DFT results

Na2SbAsSe4 in C2 / HSE06 / calculated bandgap: 0.95 eV
As2SeS2 in P2_1/c, No. 14 / r2SCAN+rVV10 / bulk modulus B0: 21 GPa
TaON in Pca2_1, No. 29 / r2SCANh (remark: without LO-TO splitting) / ω_max(Γ): 890 1/cm; vs measured: TaON (P21/c): highest zone-centre phonon = 835 cm⁻¹ (powder, Raman at ambient conditions)
PtRh3Y3LaSbTe3(0001) in R3m, No. 160 / r2SCAN+rVV10 (remark: may be polar) / γ_surf: 1.28 J m⁻²
BiAl3In2Sb4 in R3m, No. 160, wavelength: 980, thickness: 1000, diameter: 20, bias: 1, gap: HSE06, bands: hse06 / AMSET (on HSE06's bands) / electron mobility in the photodiode: 4804.2 cm² V⁻¹ s⁻¹ / hole mobility in the photodiode: 1326.1 cm² V⁻¹ s⁻¹
CuYTe2 in P3m1, No. 156, temperature: 900, bands: hse06, carriers: holes, doping: 19 / AMSET without the carriers' screening of phonons (r2SCAN's bands fitted to HSE06's, with spin-orbit coupling) / μp at 900 K from AMSET: 33 cm² V⁻¹ s⁻¹ / AMSET-calculated p-type mobility at 900 K along the axis with the second-highest mobility: 30 cm² V⁻¹ s⁻¹ / fraction of hole scattering due to polar phonons in the pure crystal at 900 K: 98 % / hole POP scattering rate at 900 K (undoped crystal): 129.1 per ps / AMSET-calculated mobility at 900 K for a hole concentration of 10¹⁹ cm⁻³: 31 cm² V⁻¹ s⁻¹ / σ (p = 10¹⁹ cm⁻³, 900 K, AMSET): 49 S/cm
TiSe5 in Cmcm, No. 63 / r2SCAN+D4 / D_calc: 4.98 g cm⁻³ / energy relative to competing phases: 5 meV atom⁻¹ / D(EF): 0.01 per eV per atom
Re2Mo4TaHf5 in Amm2, No. 38 / r2SCAN / D_calc: 13.75 g cm⁻³ / energy relative to competing phases: 38 meV atom⁻¹ / cohesive energy of the solid: 6.66 eV atom⁻¹ / D(EF): 0.53 per eV per atom